formula  space group  system  lab value  functional  remark  result
MgSbAs  Pna21  -  -  LDA  doubtful: it includes the strain energy of another functional's geometry  E_mix (ref. MgSb2 and MgAs2, both Pna21) 6.754 meV per atom
In2BPSb2  I-4m2  -  -  GGA-PBEsol  -  K0 63 GPa
TaRuSb  F-43m  -  -  PBEsol+DMFT  -  largest persistent d-electron local moment in the paramagnet 0.023 μ_B; largest instantaneous d-shell moment m_inst 1.439 μ_B
SrCaPt3Zn  R3m  at 20 GPa  -  GGA-PBEsol  -  V/N 16.5 Å³ per atom
BiSbSTe2  Cm  +1% uniaxial strain along [010]  -  r²SCAN+D3(BJ)  without LO-TO splitting  highest optical phonon frequency at Γ 217 cm^-1
Sc3S2  R-3m  -  -  PET-OMat-S (machine-learned potential)  -  K0 83 GPa
CoCu3  C2/m  -  -  HSE  -  magnetization M 0.50 μB per atom
Y6Zn3Al2Ga  Immm  -  -  GGA-PBEsol  -  ΔEf -0.45 eV/atom
Ba4Zn4SiGePb2  Imm2  -  -  SevenNet-l3i5 (machine-learned potential)  -  ΔEf -0.42 eV/atom
MgCd2HgSSe3  Pm  -  -  optB88-vdW  -  V/N 28.1 Å³ per atom
InSi2HS  P3m1  -  -  PBE0  -  theoretical energy gap 3.24 eV
rhombohedral LaFeO3  -  +1.2% biaxial strain in the (0001) plane  unstrained LaFeO3 (Pnma): ordered moment = 3.77 μB (powder, for Fe, time-of-flight neutron diffraction)  vdW-DF-C09  -  mean density of states in a window of roughly ±0.2 eV centred on EF 0.609 states/eV per atom; DOS spin polarization near EF -49.72 %; max. atomic spin moment ms 3.138 μ_B
Cd4Hg3S6Se  R3m  at 4 GPa  -  GAM  doubtful: the gap is so narrow that the bands may be crossed or inverted  theoretical direct gap Eg,dir 0.101 eV
Rb2Ag2SeTe  P-6m2  -1% biaxial strain in the (10-10) plane  -  vdW-DF3-opt2  -  wavenumber of the lowest-lying optical phonon at the Brillouin zone centre (negative if imaginary) 41.60 cm^-1
Pb5Te3SSe  Cm  -  -  GGA-PBEsol  -  K0 48 GPa
HfTiAu2  P4mm  at 5 GPa  -  PET-OMat-S (machine-learned potential)  -  wavenumber of the lowest-lying optical phonon at the Brillouin zone centre (negative if imaginary) 99.78 cm^-1
ZrVO4  Pc  -  -  PBEsol+SOC  -  mean density of states in a window of roughly ±0.4 eV centred on EF 0.352 states/eV per atom; max. atomic spin moment ms 0.975 μ_B; largest orbital moment magnitude on any atom 0.034 μ_B
AuAlSe2  R-3m  -  -  r²SCAN  without LO-TO splitting  highest optical phonon frequency at Γ 370 cm^-1
CsFeF6  R-3m  -  -  LDA+U  -  theoretical energy gap 2.04 eV
TiV2WN4  P3m1  -  -  r²SCAN  doubtful  basal-plane ρe-ph at 300 K 29.88 uOhm cm; c-axis electron-phonon resistivity at 300 K 2836 uOhm cm; λ 0.192; conduction-electron mean free path at 300 K 7.953 nm
rock-salt YN  Fm-3m  +1.5% biaxial strain in the (001) plane  -  GGA-PBEsol  without LO-TO splitting  highest optical phonon frequency at Γ 238 cm^-1
K2Li2SeTe  P4mm  +2.4% uniaxial strain along [110], other dimensions held  -  PET-OMat-S (machine-learned potential)  without LO-TO splitting  highest optical phonon frequency at Γ 329 cm^-1
TiWPt6  P-6m2  -  -  HSE  without LO-TO splitting  highest optical phonon frequency at Γ 205 cm^-1
Mo3W  Pm-3n  on the lattice of Ta3W  -  r²SCAN  -  λ 0.354; conduction-electron mean free path at 300 K 6.625 nm